[SevenNet-0+D3(BJ) (machine-learned potential)] scheelite-type ZrSiO4, (001) in-plane biaxial strain of -1%: atomic volume = 9.9 Å³ per atom; vs expt.: unstrained ZrSiO4 (I41/a): volume 9.81 Å³/atom (diffraction)
[LDA] tetragonal ordered SrTi0.5Zr0.5O3 (P4/mmm, tetragonal): calculated band gap = 2.30 eV
[PET-OMat-S (machine-learned potential)] monoclinic ordered TiVSi1.5Sn0.5 (Pm, monoclinic): incompressibility = 136 GPa
[HSE06+D3(BJ)-ATM] KBiTi2O6 (Fm-3m), at 8 GPa: calculated band gap = 3.02 eV; vs expt.: K0.5Bi0.5TiO3 (alloy, P4mm) at ambient pressure: optical gap 3.01 eV (ceramic, direct, UV-visible)